First-principles data

| Compound | Space group | System | Theory | Remark | Result | experiment |
|---|---|---|---|---|---|---|
| Ga2AlN3 | Cmc21 | -1.6% biaxial strain in the (001) plane | PBEsol | - | cell length a 3.108 Å; b-axis length 16.13 Å; unit-cell edge length c 5.167 Å; ρ 5.344 g/cm³; mean NN distance 1.893 Å; smallest first-neighbour distance of aluminum 1.868 Å | - |
| AlBAsSb | R3m | - | PBE+D3(BJ) | - | lowest ω$_{opt}$(Γ) (< 0 if imaginary) 77.95 cm^-1 | - |
| Ga4TeSeS2 | Pm, No. 6 | - | GW (G0W0 from PBE) | - | calculated E$_g$^dir 2.321 eV | - |
| MgNi$_4$S$_6$ | R-3 | ε = -1.5% along [0001], all other strain components zero | SCAN | - | near-Fermi-level density of states (DOS, window half-width ≈ 0.4 eV) 0.568 states/eV per atom | - |
| TlGaSe$_2$ | - | ultrathin sheet | PBEsol | - | mean in-plane stiffness (2D Young's modulus) 53.06 N/m | - |
| TiRuNbN$_3$ | P3m1 | - | PET-OMat-S (machine-learned potential) | without LO-TO splitting | top zone-centre optical mode 582 cm^-1 | - |
| w-BN | P63mc | - | PBE | without LO-TO splitting | top zone-centre optical mode 1112 cm^-1 | BN (hexagonal, AA' stacking, P63/mmc): highest zone-centre phonon = 1366 cm⁻¹ (Raman spectroscopy) |
| GaAlN$_2$ | R3m | - | GW (G0W0 from PBEsol) | - | calculated E$_g$^dir 4.103 eV | - |
| wurtzite SiGe | P63mc | - | Tersoff (force field) | - | ΔE relative to P21 1.95 meV atom⁻¹ | - |
| Zn2SSe | P3m1 | +1% biaxial strain in the (0001) plane | LDA (VWN) | - | harmonic mean of the directional hole effective masses 0.277 mₑ | - |
| YScGa$_4$N$_6$ | Cm | (100)-plane biaxial strain: -1.6% | B3LYP | - | calculated E$_g$^dir 4.377 eV | - |
| Zr$_2$SnPtSe$_8$ | - | ultrathin sheet, uniaxial ε = +0.8% along the shortest lattice translation | PBE | - | ionization potential (IP) 5.4 eV | - |
| Ca$_2$ZrSnO$_6$ | P4/mmm | - | PBEsol | - | elastic constant C$_{33}$ 330.6 GPa; elastic constant C$_{44}$ 66.69 GPa | - |
| LaYO$_3$ | P3m1 | (0001)-plane biaxial strain: +2% | PET-MAD-S 1.6 (machine-learned potential) | - | energy difference ΔE with respect to the unstrained lattice 8.688 meV atom⁻¹; half-trace of the in-plane stress tensor (compression negative) 4.542 GPa | - |
| Ru$_2$Co$_2$NiSi$_{10}$ | Cm | - | MACE-MPA-0 (machine-learned potential) | - | lowest ω$_{opt}$(Γ) (< 0 if imaginary) 69.40 cm^-1 | - |
| WC-type NbN | - | pressure: 8 GPa | PBEsol | - | V/N 10 Å3/atom | NbN (P-6m2) at ambient pressure: volume = 10.44 Å³/atom (diffraction) |